Calculated properties

Cu6Sn5 (space group C2/c) / r²SCAN / bulk modulus B: 93 GPa; vs measured: bulk modulus = 84.4 GPa (ultrasonic pulse-echo)
CsOs2O6 (space group Fd-3m) / GGA-PBE / a: 10.243 Å; vs measured: a = 10.149 Å (β-pyrochlore)
alpha-As2Te3 (space group C2/m, no. 12) / BLYP (remark: it relaxed far from the starting structure; from a calculation that gave no moduli) / elastic constant C11: 0.0 GPa / elastic constant C12: 0.0 GPa / elastic constant C13: 0.1 GPa / elastic constant C33: 6.8 GPa / elastic constant C44: 6.0 GPa / elastic constant C66: 0.0 GPa
B2 RuTi / RPBE / cell volume per atom: 15 Å^3/atom; vs measured: volume = 14.47 Å³/atom (diffraction)
Pd3Si (space group Pnma) / r2SCANh / cell volume per atom: 14 Å^3/atom
rutile O2Sn, r²SCAN-relaxed geometry / HSE / computed lowest direct bandgap: 2.84 eV; vs measured: band gap = 3.6 eV (tetragonal)
Ti-Ga compound Ti2Ga (space group P63/mmc, no. 194) / r2SCAN+D4 / net magnetic moment μ: 0.2 μB/atom
wulfenite (PbMoO4) (space group I41/a) / revPBE+D3 (remark: D3 may have made this false) / isotropic modulus of rigidity: 14.4 GPa / tensile modulus (isotropic): 39.3 GPa / aggregate Poisson's ratio: 0.361 / elastic constant C11: 81.0 GPa / elastic constant C12: 48.0 GPa / elastic constant C13: 27.7 GPa; vs measured: shear modulus = 24.45 GPa (298 K, Hill average from single-crystal elastic constants, ultrasonic pulse), Young's modulus = 66 GPa, Poisson's ratio = 0.342 (298 K, Hill average from single-crystal elastic constants, ultrasonic pulse), C11 = 108 GPa (single crystal, 293 K), C12 = 68.3 GPa (single crystal), C13 = 53 GPa (ultrasound velocities)
Cu3CdTi4O12 (space group Im-3) / B3LYP / cell volume per atom: 10 Å^3/atom; vs measured: volume = 10.09 Å³/atom (diffraction)
lithium oxide (Li2O) (space group Fm-3m, no. 225) / r2SCANh / isotropic modulus of rigidity: 77.7 GPa / tensile modulus (isotropic): 181 GPa / aggregate Poisson's ratio: 0.164 / elastic constant C11: 223 GPa / elastic constant C12: 22.7 GPa / elastic constant C13: 22.7 GPa; vs measured: Young's modulus = 140 GPa (ceramic), C11 = 202 GPa (300 K, inelastic neutron scattering), C12 = 21.5 GPa (300 K, inelastic neutron scattering)
CsCl-type GaRu / HSE / cell volume per atom: 13 Å^3/atom; vs measured: volume = 13.64 Å³/atom (diffraction)
delafossite CuInO2 / LAK (remark: without LO-TO splitting) / highest phonon wavenumber at q = 0 (without LO–TO splitting): 651 cm⁻¹; vs measured: highest zone-centre phonon = 678 cm⁻¹ (3-layer polytype, powder, Raman)